Computed values

trigonal Sn$_2$GeSi (P3m1, no. 156), under -0.75% of biaxial strain in the (0001) plane by DFT-PBE => computed gap between filled and empty levels 0.000 eV
zinc blende indium monoarsenide, neutral In-on-As antisite, 32-atom cell by DFT-PBEsol (remark: doubtful: the moment doesn't fit the electron count, so bands are partly filled on this k-mesh) => computed gap between filled and empty levels 0.000 eV
CaAgP (P-62m) by BLYP => computed gap between filled and empty levels 0.000 eV
orthorhombic MgZnSiO$_4$ (Imma, no. 74), neutral Si monovacancy, 28-atom cell by rVV10 => computed gap between filled and empty levels 0.000 eV
trigonal SnSi$_2$CGe$_2$ (P3m1, no. 156), B dopant on a Si site (next to 1 C), under -2% of biaxial strain in the (0001) plane (on the ordered crystal's own axes), 25% B by DFT-PBEsol => computed gap between filled and empty levels 0.000 eV
Cd2SeTe (Pmn21), Bi substituting for Te, 12.5% Bi by DFT-PBEsol (remark: doubtful: the moment doesn't fit the electron count, so bands are partly filled on this k-mesh) => computed gap between filled and empty levels 0.000 eV
Mg4AsBr3Cl2 (P31m, No. 157), neutral magnesium vacancy defect (Vac_Mg) (next to 2 As and 3 Br), 30-atom cell by DFT-PBEsol => computed gap between filled and empty levels 0.766 eV
Mg4S3Te (P3m1), Cl substituting for S (site 3 of 3), 16.7% Cl by DFT-PBEsol => computed gap between filled and empty levels 0.000 eV
orthorhombic CuTaS$_3$ (Pnma, no. 62), W dopant on a Ta site, 1 in 8 by DFT-r2SCAN => computed gap between filled and empty levels 0.000 eV, computed widest gap near the Fermi level 0.231 eV; vs experiment: CuTaS3 (Pnma): optical gap 1.0 eV (roughly, at an unstated temperature, by diffuse reflectance, on a powder)
trigonal Mg$_3$Zn$_5$O$_8$ (P3m1, no. 156), Y dopant on a Mg site (site 1 of 3), 1 in 9 by vdW-DF-cx => computed gap between filled and empty levels 0.000 eV
orthorhombic CsCuO$_2$ (Cmcm, no. 63), Zn dopant on a Cu site, 12.5% Zn by DFT-PBEsol => computed gap between filled and empty levels 0.249 eV
GaAlB2N4 (P3m1), Cd substituting for Ga, 1 in 4 by DFT-HSE06 => computed gap between filled and empty levels 0.000 eV